Calculated properties

RuYGe3 in #107
functional: DFT (PBEsol)
C33: 172.7 GPa
C44: 36.63 GPa
ν_VRH: 0.338
polycrystalline P-wave velocity: 4.808 km/s
transverse sound velocity vt of the polycrystalline aggregate: 2.382 km/s
Debye characteristic temperature from elastic data: 300.4 K

InCuPd2 in #123
functional: DFT (PBEsol)
incompressibility: 162 GPa

Al2Ti5Mg in #65
functional: r2SCAN meta-GGA
ρ: 3.871 g/cm3
average distance from each atom to its closest neighbor: 2.783 angstrom
lattice constant a: 5.729 angstrom
unit-cell parameter b: 8.348 angstrom
lattice constant c: 5.697 angstrom
Ti–neighbour distance averaged over the 12 closest atoms: 2.885 angstrom

Ni2TaSi2 in #139
functional: HSE06 hybrid DFT
volume: 12.6 A^3/atom

SnPbGe2Si8 in P1
functional: DFT (PBEsol)
wavenumber of the lowest-lying optical phonon at the Brillouin zone centre (negative if imaginary): 54.32 1/cm

AlAuZr in #216, +2% biaxial strain in the (001) plane, other dimensions held
functional: HSE12
computed VBM–CBM gap: 0.91 eV

BiNiHf in #216, +3% biaxial strain in the (110) plane, other dimensions held
functional: WC
N(E) within ~0.2 eV of EF: 0.645 states/eV per atom
mean Fermi speed: 4.422 10⁵ m/s

chalcopyrite AlCuTe2, -1.5% biaxial strain in the (100) plane
functional: r²SCAN0
volume: 26.9 A^3/atom

GaIn2Te3 in #164, +2% biaxial strain in the (0001) plane
functional: DFT (PBEsol)
bulk resistivity at room temperature: 26.2 μΩ·cm

Y3MgC in #221
functional: MACE-MPA-0 (machine-learned potential)
volume: 24.5 A^3/atom

HfGe5N8 in #82
functional: r²SCAN+D3(BJ)
mh* (harmonic average over directions): 1.128 m_e
highest zone-center phonon frequency of the computed cell: 884.1 1/cm

Ba2Sb in I4/mmm
functional: DFT (PBEsol)
N(E) within ~0.2 eV of EF: 0.725 states/eV per atom

Al8CoZr2 in #123
functional: EAM (force field)
remark: doubtful: it relaxed to a cell whose proportions differ from the given one's by over 8%
incompressibility: 60 GPa

Pt3TiS6Te2 in #156
functional: r²SCAN+D3(BJ)
ρ: 7.327 g/cm3
average distance from each atom to its closest neighbor: 2.482 angstrom
lattice constant a: 3.456 angstrom
lattice constant c: 23.68 angstrom
mean Pt-site bond distance (CN = 6): 2.530 angstrom

C2GeSi7 in R3m
functional: AM05
N(E) within ~0.2 eV of EF: 0.131 states/eV per atom

YTlTe2 in #160
functional: vdW-DF3-opt1
incompressibility: 36 GPa

Zn6S2TeSe3 in #1, -1.5% uniaxial strain along [001]
functional: DFT (PBEsol)
strain energy per atom: 1.266 meV per atom
uniaxial stress (tension positive): -1.214 GPa

Dy2O2Se in #164
functional: r2SCAN meta-GGA
magnetic moment: 2.00 Bohr magnetons per atom

Ga2NP in #160, -1.5% biaxial strain in the (0001) plane
functional: DFT (PBEsol)
wavenumber of the lowest-lying optical phonon at the Brillouin zone centre (negative if imaginary): 63.97 1/cm

Hf2ZnCd in P4/mmm
functional: optB88-vdW
volume: 19.3 A^3/atom

orthorhombic WP2, -1% biaxial strain in the (001) plane
functional: r2SCAN meta-GGA
wavenumber of the lowest-lying optical phonon at the Brillouin zone centre (negative if imaginary): 166.1 1/cm

InZrSc2 in #123
functional: r2SCAN meta-GGA
wavenumber of the lowest-lying optical phonon at the Brillouin zone centre (negative if imaginary): 110.1 1/cm

In3BP2Sb2 in #25
functional: PET-MAD-S 1.6 (machine-learned potential)
volume: 25.6 A^3/atom

Al5Ge3 in #1
functional: r2SCAN meta-GGA
remark: doubtful: it relaxed to a cell whose proportions differ from the given one's by over 8%
N(E) within ~0.2 eV of EF: 0.216 states/eV per atom
Voigt–Reuss–Hill shear modulus: 29.32 GPa
aggregate Young's modulus Y (VRH): 75.22 GPa
ν_VRH: 0.283
polycrystalline P-wave velocity: 5.239 km/s
transverse sound velocity vt of the polycrystalline aggregate: 2.884 km/s

Na2GeBrCl3 in #38
functional: DFT-LDA
mh* (harmonic average over directions): 1.267 m_e
Voigt–Reuss–Hill shear modulus: 11.80 GPa
aggregate Young's modulus Y (VRH): 30.49 GPa
highest zone-center phonon frequency of the computed cell: 240.4 1/cm
ν_VRH: 0.292
polycrystalline P-wave velocity: 3.605 km/s

SnSi3Ge6 in Cm, +2.25% shear strain between [010] and [100]
functional: r²SCAN+rVV10
strain energy per atom: 1.540 meV per atom
shear stress σs: 0.962 GPa

NiLaO4 in #2
functional: DFT (PBEsol)
lattice constant a: 3.905 angstrom
unit-cell parameter b: 3.941 angstrom
lattice constant c: 5.828 angstrom
ρ: 5.668 g/cm3
average distance from each atom to its closest neighbor: 1.776 angstrom
shortest La nearest-neighbour distance: 2.415 angstrom

Ag7Co in #139
functional: MACE-MPA-0 (machine-learned potential)
remark: not the ground state
wavenumber of the lowest-lying optical phonon at the Brillouin zone centre (negative if imaginary): 72.48 1/cm

Ta2RuN in P-6m2
functional: PET-OMat-S (machine-learned potential)
ΔEf: -0.55 eV/atom

CaAgGaTe3 in Cm
functional: PET-MAD-S 1.6 (machine-learned potential)
remark: doubtful: the cell is unstable against strain in DFT
incompressibility: 36 GPa

AuAlS2 in Pccm
functional: rev-vdW-DF2
incompressibility: 27 GPa

1T-NbTe2, +0.75% uniaxial strain along [11-20]
functional: r²SCAN+D3(BJ)
remark: without LO-TO splitting
ω_max(Γ): 263 1/cm
lab value: unstrained NbTe2 (monoclinic distorted 1T, C2/m): highest zone-centre phonon = 254.1 cm⁻¹ (Raman spectroscopy)